Formula & Space group & System & Functional & Calculated band gap E_g [eV] & experiment \\
\hline
CdZn₅S₃Se₃ & #156 & - & PBEsol+D3 & 1.4 & - \\
Li₄CuNBrCl & #44 & (010) plane strained biaxially by -1% & HSE06 & 2.3 & - \\
ordered Ga₁.₅Al₀.₅O₃ & #148 & - & HSE06 & 4.8 & Ga1.5Al0.5O3 (alloy, monoclinic beta, C2/m): band gap = 5.15 eV (film, XPS energy loss onset) \\
Ba₅Bi₂O₂ & #123 & - & HSE06 & 0.7 & - \\
ordered ScIn₀.₅Ga₀.₅O₃ & #164 & - & LDA & 2.1 & - \\
B19 VPt & #51 & +1.6% [010] uniaxial strain & PBEsol & 0.0 & - \\
calcium magnesium oxide & #129 & - & HSE06 & 4.4 & - \\
nickel monosilicide & #59 & [010], [100] shear strain component = +4.5% & PBEsol+DMFT & 0.0 & unstrained NiSi (Pnma): band gap = 0 eV (a metal, no gap) \\
copper aluminum ditelluride & #122 & P = 0.5 GPa & DD-r2SCANH & 2.2 & CuAlTe2 (I-42d) at ambient pressure: band gap = 2.06 eV (approximate) \\
InAl₂N₃ & #164 & +2% [11̄00] uniaxial strain & PBEsol & 2.3 & - \\
SrV2O6 & C2/m & +1.6% biaxial strain in the (010) plane & HSE06 & 4.2 & - \\
barium selenide & #194 & - & rSCAN & 2.0 & BaSe (cubic): band gap = 3.6 eV (70 K, direct) \\